First-principles data

## PbBi2SnO6 (R32), at 6 GPa
DFT (PBE) results
volume: 16.1 Å³ per atom

## CdZnSeTe (#160)
DFT (PBE) results
volume: 30.0 Å³ per atom

## NiGe (#216)
MACE-MPA-0 (machine-learned potential) results
volume: 19.3 Å³ per atom
observed: NiGe (Pnma): volume 13.40 Å³/atom (diffraction)

## BaSrTi2O6 (#99)
SevenNet-l3i5 (machine-learned potential) results
volume: 12.9 Å³ per atom

## RuO2 (#136)
DFT (PBE) results
volume: 10.6 Å³ per atom
observed: volume 10.46 Å³/atom (diffraction)

## Janus SnSSe, -1% biaxial strain parallel to (0001)
PET-OMAD-S+D3(BJ) (machine-learned potential) results
volume: 22.1 Å³ per atom

## ZrMoCS (#187), 100% unlike-species pairs, P-6m2 ordering
PET-MAD-S 1.6 (machine-learned potential) results
volume: 14.1 Å³ per atom

## ordered Sn0.5Ge0.5 (#119)
DFT-LDA results
volume: 22.0 Å³ per atom

## IrAu2CdZn4 (R-3m)
DFT (PBEsol) results
volume: 15.2 Å³ per atom

## SnCdO2 (#99)
LDA+SOC results
volume: 16.0 Å³ per atom

## ordered Sn1.5Ge0.5C (#44)
DFT (PBEsol) results
volume: 19.3 Å³ per atom

## Nb2O5 (I4/mmm)
MS2 results
volume: 18.8 Å³ per atom
observed: Nb2O5 (C2/c): volume 11.91 Å³/atom (diffraction)

## Cd3Mg2Se4Te (#8)
DFT (PBE) results
volume: 29.9 Å³ per atom

## K4NiPdAs4 (#12)
PET-OMat-S (machine-learned potential) results
volume: 28.3 Å³ per atom

## ordered In0.5Ga0.5N (#160)
DFT (PBE) results
volume: 13.9 Å³ per atom

## LiNbO3 (R3), R3 order with 71% unlike pairs
SevenNet-0 (machine-learned potential) results
volume: 12.8 Å³ per atom
observed: LiNbO3 (R3c): volume 10.62 Å³/atom (293 K, diffraction)